First-principles data

formula  symmetry  system  functional  remark  result  observed
CuScO<sub>2</sub>  P4/mmm, No. 123  -  PBE+D3(BJ)  -  calculated density 5.601 g/cm³; average distance from each atom to its closest neighbor 2.036 Å; lattice parameter along the a axis 3.841 Å; c-axis length 2.824 Å; mean distance between the scandium site and the 4 closest atoms 2.384 Å  -
WC  P6<sub>3</sub>/mmc, No. 194  -  revPBE  -  average DOS within approximately ±0.2 eV of the Fermi level 0.290 states/eV per atom  -
ScCuTe<sub>2</sub>  P3m1, No. 156  uniaxially strained by +2% along [11-20]  DFT (PBE)  -  frequency of the lowest Γ-point optical mode (negative values denote imaginary frequencies) 63.18 cm⁻¹  -
HfTaV<sub>4</sub>N<sub>6</sub>  P3m1, No. 156  (10-10) plane strained biaxially by -1.6%  DFT (r2SCAN)  -  average DOS within approximately ±0.4 eV of the Fermi level 0.633 states/eV per atom; strain energy 5.177 meV/atom; avg. in-plane stress (+ = tension) -3.548 GPa  -
Na<sub>4</sub>CuMnF<sub>8</sub>  P4/mmm, No. 123  -  DFT (r2SCAN)  -  maximum spin magnetic moment on a single atom 4.560 μB  -
RuNbO4  Cmmm  +3.6% uniaxial strain along [100], other dimensions held  DFT-LDA  -  average distance from each atom to its closest neighbor 2.000 Å; shortest Ru nearest-neighbour distance 1.988 Å; maximum first-shell Ru–neighbour separation r<sub>max</sub> 2.017 Å  -
InAlO<sub>3</sub>  I4/mcm, No. 140  -  vdW-DF-cx  -  electron band mass 0.21 m_e  -
MnFeCo<sub>2</sub>Ni<sub>4</sub>  Pmm2, No. 25  (010) plane strained biaxially by +1%  DFT (PBE)  -  maximum first-shell Fe–neighbour separation r<sub>max</sub> 2.523 Å; out-of-plane strain normal to (010) -1.239 %  -
CuRhAl  P3m1, No. 156  -  MACE-MPA-0 (machine-learned potential)  -  stiffness matrix element C44 53.25 GPa; Poisson's ratio (Hill) 0.323; polycrystalline longitudinal elastic wave velocity v<sub>l</sub> 5.178 km/s; transverse elastic wave velocity in the polycrystal 2.649 km/s; elastic-constant Debye temperature T<sub>D</sub> 369.7 K  -
ZrSn<sub>3</sub>S<sub>8</sub>  R-3m, No. 166  (0001) in-plane biaxial strain of +3%, no out-of-plane cell relaxation  DFT (PBEsol)  -  average distance from each atom to its closest neighbor 2.588 Å; shortest Zr nearest-neighbour distance 2.581 Å; maximum first-shell Zr–neighbour separation r<sub>max</sub> 2.581 Å  -
Cd2SeSO8  Amm2  -  DFT-LDA  -  computed E<sub>gap</sub> 1.99 eV  -
OsPt<sub>2</sub>  Immm, No. 71  -  DFT (PBE)  -  ΔE<sub>f</sub> 0.15 eV/atom  -
CaCdF<sub>4</sub>  R-3m, No. 166  (10-10) plane strained biaxially by +2.25%  PET-OMat-S (machine-learned potential)  -  strain energy 4.793 meV/atom; avg. in-plane stress (+ = tension) 2.432 GPa  -
cubic CsHgCl<sub>3</sub>  -  uniaxially strained by -0.75% along [110]  PBEsol+D3  -  frequency of the lowest Γ-point optical mode (negative values denote imaginary frequencies) 38.00 cm⁻¹  -
Hf3Ti4N7  R-3m  at 4 GPa  SCAN  -  average DOS within approximately ±0.4 eV of the Fermi level 0.355 states/eV per atom  -
NaLaHfSnO6  I-4  +0.8% uniaxial strain along [110]  DFT (r2SCAN)  doubtful  m<sub>h</sub>* (harmonic average over directions) 1.863 m_e  -
HfPtS<sub>2</sub>Te<sub>2</sub>  -  two-dimensional (2D) nanosheet  DFT (PBEsol)  -  lattice parameter along the a axis 3.734 Å; lattice parameter b 6.122 Å; average distance from each atom to its closest neighbor 2.514 Å; geometric thickness (center to center of the outermost atoms) 3.337 Å; maximum first-shell Te–neighbour separation r<sub>max</sub> 2.872 Å  -
Sn<sub>2</sub>SSe  R-3m, No. 166  -  DFT (PBEsol)  -  relative energy vs. the Pmm2 polymorph -10.35 meV/atom  -
Ba<sub>2</sub>ZrPbO<sub>6</sub>  P4/mmm, No. 123  uniaxially strained by -2% along [110]  PET-OMat-S+D3(BJ) (machine-learned potential)  -  atomic volume 15.3 Å³ per atom  -
In<sub>2</sub>SeS  P6<sub>3</sub>mc, No. 186  -  PBE+D3(BJ)  -  lattice parameter along the a axis 3.955 Å; c-axis length 16.49 Å; calculated density 5.064 g/cm³; average distance from each atom to its closest neighbor 2.598 Å; shortest S nearest-neighbour distance 2.554 Å; maximum first-shell S–neighbour separation r<sub>max</sub> 2.554 Å  -
Ni4Bi3Sb  P-6m2  on the lattice of Pd4Bi3Sb  DFT (PBE)  -  average DOS within approximately ±0.2 eV of the Fermi level 0.817 states/eV per atom  -
InSe  -  two-dimensional (2D) nanosheet  HSE06@PBE  -  ionization potential (IP) 5.82 eV  -
CdAl<sub>2</sub>Se<sub>2</sub>Te<sub>2</sub>  C2, No. 5  (001) plane strained biaxially by -3%  DFT (PBEsol)  -  electron band mass 0.20 m_e  -
MgZnSn2O6  R3  -  SevenNet-0 (machine-learned potential)  -  atomic volume 11.8 Å³ per atom  -
MoTeSe  R3m, No. 160  (0001) plane strained biaxially by +3%  PBE+D3(BJ)  -  out-of-plane strain normal to (0001) -1.950 %  -
Ce<sub>2</sub>LaO<sub>3</sub>  P-3m1, No. 164  -  DFT (PBE)  doubtful  average DOS within approximately ±0.2 eV of the Fermi level 1.211 states/eV per atom  -
Nb2TiVO8  Cm  -2.4% biaxial strain in the (001) plane  DFT (r2SCAN)  -  net spin moment 0.17 μB/atom  -
ZnO  F-43m, No. 216  uniaxially strained by -1.5% along [111]  PET-OMat-S (machine-learned potential)  without LO-TO splitting  maximum zone-center phonon frequency (no LO-TO splitting) 367 cm⁻¹  unstrained ZnO (P63mc): highest zone-centre phonon 551.7 cm⁻¹ (single crystal, 10 K, inelastic neutron scattering)
In<sub>4</sub>Ga<sub>4</sub>Se<sub>6</sub>TeS  Amm2, No. 38  -  DFT (PBE)  -  average DOS within approximately ±0.4 eV of the Fermi level 0.053 states/eV per atom  -
RuCoSi<sub>4</sub>  R-3m, No. 166  at 10 gigapascals  DFT (r2SCAN)  doubtful: the average over energy may be far from the value at the Fermi level itself, and can even change the other way  average DOS within approximately ±0.2 eV of the Fermi level 0.275 states/eV per atom  -
palladinite (PdO)  -  -  DFT (r2SCAN)  -  stiffness matrix element C44 26.52 GPa; Poisson's ratio (Hill) 0.405; polycrystalline longitudinal elastic wave velocity v<sub>l</sub> 5.326 km/s; transverse elastic wave velocity in the polycrystal 2.126 km/s; elastic-constant Debye temperature T<sub>D</sub> 308.6 K  -
Ni<sub>7</sub>Pd  Fm-3m, No. 225  -  EAM (force field)  -  G<sub>H</sub> 75.49 GPa; polycrystalline Young's modulus (Hill) 198.2 GPa; stiffness matrix element C11 234.3 GPa; stiffness matrix element C12 147.6 GPa; stiffness matrix element C44 109.4 GPa; Poisson's ratio (Hill) 0.313  -